When AgCaP (P6_3/mmc) is calculated with HSE06 hybrid DFT, the computed E_gap is 0.82 eV.

When GeN4SiZn2 (P2_1) is calculated with G0W0 with spin-orbit coupling, the computed E_gap is 4.49 eV.

When a C2HfTi(10-14) slab (R-3m) is calculated with r2SCAN+rVV10, the E_vac − EF is 4.42 eV.

When CsAu3Si2 (Pmmn) is calculated with r2SCAN meta-GGA, the magnetization M is 0.00 Bohr magnetons per atom.

When an Ir3Sm5(221) slab (P4/ncc) is calculated with r2SCAN meta-GGA (remark: perhaps lowered by a distortion), the surface energy σ is 1.13 J/m^2.

We ran r2SCAN meta-GGA on the (111) surface of Zr2TcCo (Fm-3m) and found that its surface energy σ is 2.34 J/m^2.

When Tl2Cu2ZrTe4 (C222) is calculated with r2SCAN+rVV10, the mean atomic volume is 29.1 Å3/atom.

When a neutral vacancy on the niobium sublattice in HfNbO4 (C2/m) (Nb-rich growth conditions) is calculated with r2SCAN meta-GGA, the defect formation energy is 2.07 eV.

We ran r2SCAN meta-GGA on AlLu3O6 (Cmc2_1) and found that its calculated density is 8.75 g/cm3, its ΔE vs. competing phases is 30 meV per atom and its E_coh is 7.07 eV per atom.

We ran r2SCANh on Mg8Hg8Zn16SeS31 (Cm) and found that its mean atomic volume is 21.8 Å3/atom.

When Al8Ga7Sb16Zn (P1) is calculated with HSEsol, the mean atomic volume is 28.4 Å3/atom.

In experiments on As2BaCo2O8 (R-3), the volume is 13.08 Å³/atom (293 K, diffraction). When As2BaCo2O8 (R-3) is calculated with r2SCAN meta-GGA, the mean atomic volume is 13.1 Å3/atom.

We ran r2SCAN meta-GGA on Ca4Sn4O11 (P1) and found that its computed direct gap Eg^dir is 1.71 eV.

In the lab, Co2GaMn (Fm-3m) shows an ordered moment of 3 μB (L21, for Mn) and a saturation moment per atom of 1.012 μB (L21 full Heusler (Cu2MnAl type), magnetometry). When Heusler Co2GaMn is calculated with r2SCAN meta-GGA, the site magnetic moment (max.) is 2.95 Bohr magnetons, the magnetization is 1.12 T, the magnitude of the spin polarisation of the Fermi-level density of states is 20 % and the FM stabilisation energy against the most favourable competing order is 25 meV per magnetic atom.

When BiScTe3 (R3m) is calculated with HSE06 hybrid DFT, the computed direct gap Eg^dir is 1.44 eV and the computed Eg^SOC is 0.00 eV.

When Cd8PtTe12Zn3 (P1) is calculated with HSE06 hybrid DFT, the computed E_gap is 0.69 eV.

When Cd11IrTe16Zn4 (I-42m) is calculated with r2SCAN+rVV10, the magnetization M is 0.00 Bohr magnetons per atom.

We ran band alignment in G0W0 (on r2SCAN's bands) on a Mg2O3Zn(110) slab (Cmc2_1) (atoms: as cut) and found that its G₀W₀ ionisation potential (IP) is 7.38 eV and its E_vac − E_CBM (G_0W_0) is 2.03 eV.

Experiment gives Cd0.2Zn0.8Se (alloy, zincblende, F-43m) a band gap of 2.37 eV (film, 300 K, spectroscopic ellipsometry). When CdZn4Se5 (I-4) is calculated with HSE06 hybrid DFT, the computed direct gap Eg^dir is 2.24 eV and the computed Eg^SOC is 2.10 eV.

We ran the study of a defect (r2SCAN+rVV10, against HSE06's band edges) on Zr on Nb's site in NbSe2Br2 (P-1) and found that its defect formation energy at mid-gap under the most favorable growth conditions is 0.50 eV.

We ran r2SCAN meta-GGA on KNa3Li12Si4O16 (I4/m) and found that its electronic contribution to the dielectric constant from r2SCAN is 2.53.

We ran r2SCAN meta-GGA on an isolated La solute atom in HfN4Ti2 (Cmcm) and found that its heat of solution of lanthanum on the hafnium sublattice is -1.04 eV, its heat of solution of lanthanum on the hafnium sublattice at the solubility limit is 2.88 eV and its change in supercell volume on replacing one hafnium atom with lanthanum is 11.1 Å^3.

Experiment gives Al2BaO4 (P63) a band gap of 5.8 eV (approximate). We ran HSE06 hybrid DFT on Al2BaO4 (P2_1/c) and found that its computed direct gap Eg^dir is 6.03 eV.

When a natisite-type Li2O5SiTi(100) slab is calculated with band alignment in G0W0 (on r2SCAN's bands), the G₀W₀ ionisation potential (IP) is 7.97 eV and the E_vac − E_CBM (G_0W_0) is 1.52 eV.

When Ca2Ni3Si2 (Pmma) is calculated with r2SCAN meta-GGA, the shear modulus is 46 GPa and the Young's modulus E is 117 GPa.

We ran r2SCAN+rVV10 on F10K4Zn3 (I4/mmm) and found that its calculated density is 3.83 g/cm3, its ΔE vs. competing phases is 0 meV per atom and its E_coh is 3.93 eV per atom.

We ran r2SCAN meta-GGA on Li2AuGa (F-43m) and found that its bulk modulus B0 is 69 GPa.

We ran r2SCANh on O48Sc11W12Zn (P1) (remark: the magnetic order is undecided) and found that its site magnetic moment (max.) is 0.41 Bohr magnetons, its magnetization is 0.01 T and its FM stabilisation energy against the most favourable competing order is -17 meV per magnetic atom.

When AgInMg2S4 (Pmn2_1) is calculated with r2SCAN meta-GGA, the bulk modulus B0 is 59 GPa.

When Er2MgCu2 (P4/mbm) is calculated with r2SCAN meta-GGA (remark: 4f moments left out), the magnetization M is 0.00 Bohr magnetons per atom.

When the (10-1) surface of NbS3-HP (P21/m) is calculated with r2SCAN+D4, the E_vac − EF is 5.06 eV.

When hexagonal perovskite Ba5O15Ta4 is calculated with G0W0 from r2SCAN (with r2SCAN's spin-orbit coupling added), the smallest direct bandgap in single-shot GW (G₀W₀) with spin–orbit effects is 5.00 eV and the computed difference between the direct and fundamental band gaps (G0W0+SOC) is 0.01 eV.